{"compound": "Zn₂ScTi₂TaO₁₀", "space_group": "Pbcm, orthorhombic", "method": "r2SCANh", "cell volume per atom [Å3/atom]": 12.0}
{"compound": "CaGaAlSi", "space_group": "P3̄m1, trigonal", "method": "PBEsol", "cell volume per atom [Å3/atom]": 21.2}
{"compound": "bismuth pyrotitanate (Bi₂Ti₂O₇)", "space_group": "Ima2, orthorhombic", "method": "r2SCAN", "cell volume per atom [Å3/atom]": 13.0}
{"compound": "Pd₃Se₈", "space_group": "P1, triclinic", "method": "r2SCAN", "cell volume per atom [Å3/atom]": 26.1}
{"compound": "SrIrF₆", "space_group": "R3̄, rhombohedral", "method": "r2SCAN+rVV10", "cell volume per atom [Å3/atom]": 15.1}
{"compound": "hafnium carbodiimide (Hf(CN₂)₂)", "space_group": "P4₂/mnm, tetragonal", "method": "r2SCAN", "cell volume per atom [Å3/atom]": 17.0}
{"compound": "Ca₂MnAsN", "space_group": "P4/mmm, tetragonal", "method": "r2SCAN", "cell volume per atom [Å3/atom]": 18.7}
{"compound": "zircon-type tantalum borate", "expt.": "volume = 8.82 Å³/atom (diffraction)", "method": "r2SCAN", "cell volume per atom [Å3/atom]": 8.8}
{"compound": "TmMnFe₅Sn₆", "space_group": "Cmm2, orthorhombic", "method": "r2SCAN", "cell volume per atom [Å3/atom]": 17.7}
{"compound": "Sr₄As₂S", "space_group": "I4̄2d, tetragonal", "method": "r2SCAN+rVV10", "cell volume per atom [Å3/atom]": 28.8}
{"compound": "Tl₂SrTe₂", "space_group": "R3̄m, rhombohedral", "method": "optB86b-vdW", "cell volume per atom [Å3/atom]": 36.4}
{"compound": "CaAgAsO₄", "space_group": "Pnma, orthorhombic", "method": "HSE06", "cell volume per atom [Å3/atom]": 15.0}